DFT results

At the HSE06 hybrid DFT level, neutral Bi_Ag in Pd5Ag2Bi (#12) (32-atom cell) shows a density of states within about 0.4 eV of the Fermi level of 0.307 states/eV per atom.
At the DFT (PBEsol) level, ScHfCu (#107) shows a density of states within about 0.4 eV of the Fermi level of 1.139 states/eV per atom.
At the HSE06 hybrid DFT level, neutral Ag_Ru in RuAgSn4 (#69) (24-atom cell) shows a density of states within about 0.4 eV of the Fermi level of 0.261 states/eV per atom.
According to DFT (PBEsol), neutral V_Ti (next to 6 N) in Ti2Nb4CN5 (#1) (36-atom cell) has a density of states within about 0.4 eV of the Fermi level of 0.400 states/eV per atom.
According to r2SCAN+rVV10, Cl_O in La2BiO2 (#139) (1 in 10) (remark: doubtful: the average over energy may be far from the value at the Fermi level itself, and can even change the other way) has a density of states within about 0.4 eV of the Fermi level of 0.141 states/eV per atom.
According to r2SCAN meta-GGA, Ge substituting for Bi in Ag4BiSb (F-43m) (1 in 4) has a density of states within about 0.4 eV of the Fermi level of 0.385 states/eV per atom.
At the HISS level, hexagonal ZrO shows a density of states within about 0.4 eV of the Fermi level of 0.022 states/eV per atom.
At the AM05 level, CuAl2Se4 (P-42m) shows a density of states within about 0.4 eV of the Fermi level of 0.517 states/eV per atom.
According to r2SCAN meta-GGA, neutral Sb_i in USb2 (#129) (24-atom cell) has a density of states within about 0.4 eV of the Fermi level of 0.811 states/eV per atom, a spin polarisation near the Fermi level of -1.75 %, a net spin moment of the cell of 0.411 μB and a largest spin moment on one atom of 2.232 μB.
At the r2SCAN meta-GGA level, neutral V_N (next to 3 Hf and 3 Nb) in Hf3ZrNb2N6 (#187) (48-atom cell) shows a density of states within about 0.4 eV of the Fermi level of 0.335 states/eV per atom.
At the r2SCAN+SOC level, I substituting for Te (site 2 of 2) in La6GeTe3S2 (C2/m) (1 in 9) shows a density of states within about 0.4 eV of the Fermi level of 0.456 states/eV per atom.
According to HSE06 hybrid DFT, neutral Li_i in MgCu2O4 (#74) (28-atom cell) has a density of states within about 0.4 eV of the Fermi level of 0.047 states/eV per atom, a spin polarisation near the Fermi level of -35.67 %, a net spin moment of the cell of 5 μB and a largest spin moment on one atom of 1.046 μB.
At the r2SCAN+D3(BJ)-ATM level, ZrTa2AlC2 (P63/mmc) (remark: doubtful: the average over energy may be far from the value at the Fermi level itself, and can even change the other way) shows a density of states within about 0.4 eV of the Fermi level of 0.265 states/eV per atom.
According to GAM, MnFe5Ge3 (#162) has a density of states within about 0.4 eV of the Fermi level of 0.939 states/eV per atom, a spin polarisation near the Fermi level of -41.68 % and a largest spin moment on one atom of 2.799 μB.
According to HSE06 hybrid DFT, SrAu3Sn2 (C2/m) has a density of states within about 0.4 eV of the Fermi level of 0.267 states/eV per atom.
At the r2SCAN meta-GGA level, Ga2Al4N5As (#8) shows a density of states within about 0.4 eV of the Fermi level of 0.031 states/eV per atom.
At the MS-B86bl level, Fe substituting for Nb in Ta2NbO6 (P42/mnm) (1 in 4) (remark: doubtful: the cells may be in different spin or electronic states, so their differences needn't come from the stated change) shows a density of states within about 0.4 eV of the Fermi level of 0.235 states/eV per atom.
At the MGGAC level, Sr2Ca4La (P3m1) shows a density of states within about 0.4 eV of the Fermi level of 1.148 states/eV per atom.
At the rVV10 level, neutral Ti_i in HfTi4Se8Te2 (#164) (45-atom cell) shows a density of states within about 0.4 eV of the Fermi level of 0.546 states/eV per atom.
According to r2SCAN meta-GGA, a neutral H interstitial in Pd3S8 (R-3) (33-atom cell) has a density of states within about 0.4 eV of the Fermi level of 0.458 states/eV per atom.
At the DFT (PBEsol) level, Sc2Ni3Zn (P63/mmc) shows a density of states within about 0.4 eV of the Fermi level of 0.652 states/eV per atom.
At the r2SCAN meta-GGA level, a neutral Ir vacancy (site 1 of 2) in Ir (C2/m) (27-atom cell) shows a density of states within about 0.4 eV of the Fermi level of 1.040 states/eV per atom.
According to vdW-DF2, Si_Sb (site 1 of 2) in CsRbCd2Sb2 (#99) (1 in 8) has a density of states within about 0.4 eV of the Fermi level of 0.279 states/eV per atom.
According to AM05, AlB2-type CrB2 (#191) has a density of states within about 0.4 eV of the Fermi level of 0.748 states/eV per atom, a spin polarisation near the Fermi level of 43.47 % and a largest spin moment on one atom of 1.109 μB. Experimentally, CrB2 (P6/mmm) has an ordered moment of 0.5 μB (hexagonal C32 (AlB2-type), single crystal, for Cr, neutron scattering).
At the vdW-DF3-opt2 level, Ti_Pd in A15 V3Pd (1 in 8) shows a density of states within about 0.4 eV of the Fermi level of 1.245 states/eV per atom.
According to HSE06 hybrid DFT, Sn_Sb in Ca2Pd3Sb (#194) (1 in 6) has a density of states within about 0.4 eV of the Fermi level of 0.408 states/eV per atom.
At the DFT (PBEsol) level, YTaAl (#129) shows a density of states within about 0.4 eV of the Fermi level of 0.929 states/eV per atom.
At the HSE06 hybrid DFT level, Si2CGe (#25) shows a density of states within about 0.4 eV of the Fermi level of 0.054 states/eV per atom.
At the r2SCAN meta-GGA level, Ni_W in WRh3 (#194) (1 in 6) shows a density of states within about 0.4 eV of the Fermi level of 0.803 states/eV per atom, a spin polarisation near the Fermi level of -1.96 %, a net spin moment of the cell of 2.099 μB and a largest spin moment on one atom of 1.083 μB.
According to DFT (PBEsol), a B-on-Cu substitution (5-fold site) in alpha-Cu₃V₂O₈ (P1̄) (on 1 of 6 sublattice sites) has a density of states within about 0.4 eV of the Fermi level of 0.278 states/eV per atom, a spin polarisation near the Fermi level of -35.04 %, a net spin moment of the cell of 1.999 μB and a largest spin moment on one atom of 0.468 μB.
According to DFT (PBEsol), ScPt5 (P6/mmm) has a density of states within about 0.4 eV of the Fermi level of 0.718 states/eV per atom.
At the r2SCAN meta-GGA level, Co_Si (site 6 of 9) in Sn2Si9C (#156) (1 in 27) shows a density of states within about 0.4 eV of the Fermi level of 0.194 states/eV per atom.